DFT results

* FeTe₂O₅Br (space group P2₁/c): BLYP (remark: it relaxed far from the starting structure) lattice constant a 22.173 Å, lattice constant b 6.780 Å, lattice constant c 15.195 Å, cell angle β 101.61 degrees
* Mn₃O₄ (space group I4₁/amd): DFT (r2SCAN) (remark: in its own antiferromagnetic order) net magnetic moment 0.00 μB/atom; vs experimental value: saturation moment per atom = 0.264 μB (body-centred tetragonal, 0 K)
* BaMn₂As₂ (space group I4/mmm), structure from r2SCAN relaxation: G0W0@HSE06 with spin-orbit coupling theoretical band gap 1.00 eV; vs experimental value: band gap = 0.86 eV (single crystal, infrared transmission)
* chalcopyrite AgAlSe2 (space group I-42d): DFT (r2SCAN) lattice constant a 6.002 Å, lattice constant c 10.917 Å; vs experimental value: a = 5.968 Å
* BaCuSeF (space group P4/nmm): rVV10 formation energy -2.10 eV/atom
* beta-Ga2O3 (space group C2/m): vdW-DF-cx lattice constant a 12.299 Å, lattice constant b 3.058 Å, lattice constant c 5.832 Å, cell angle β 103.77 degrees; vs experimental value: a = 4.982, c = 13.433 Å (298 K, on the paper's own axes)
* LaB₄ (space group P4/mbm): revPBE+D3 formation energy -0.62 eV/atom
* rutile ZnF₂ (space group P4₂/mnm): hybrid DFT (HSE06) static dielectric constant 7.7
* AlB2-type CrB₂ (space group P6/mmm): optB88-vdW volume 7.7 Å³/atom; vs experimental value: volume = 7.82 Å³/atom (diffraction)
* cubic CoSe₂: LAK formation energy -0.25 eV/atom; vs experimental value: formation enthalpy = -92.5 kJ/mol (298.15 K, from cell measurements at 343 to 431 K, electrochemical cell)
* RbPSe₆ (space group Pca2₁), structure relaxed with r2SCAN+rVV10: B3LYP (remark: it relaxed far from the starting structure) theoretical least direct gap 3.04 eV
* Rh (space group Fm-3m): r2SCAN+rVV10 bulk modulus 295 GPa; vs experimental value: bulk modulus = 267 GPa (polycrystal, 298 K)
* ilmenite NiTiO₃ (space group R3̄): r2SCAN+rVV10 (remark: the highest of several in any direction; with HSE06's ε∞) LO phonon at Γ 804 cm⁻¹
* Ag₂GeS₃ (space group Cmc2₁): r2SCAN0 lattice constant a 11.884 Å, lattice constant b 7.073 Å, lattice constant c 6.387 Å; vs experimental value: a = 11.79, b = 7.075, c = 6.342 Å (powder XRD refinement, on the paper's own axes)
* diaspore (AlO(OH)) (space group Pnma): hybrid DFT (HSE06) lattice constant a 9.406 Å, lattice constant b 2.839 Å, lattice constant c 4.404 Å; vs experimental value: a = 9.421, b = 2.845, c = 4.401 Å (diffraction, on the paper's own axes)
* PbB4O7 (space group Pmn21): revPBE+D3 formation energy -2.19 eV/atom; vs experimental value: formation enthalpy = -2858 kJ/mol, or -2.468 eV/atom (298 K)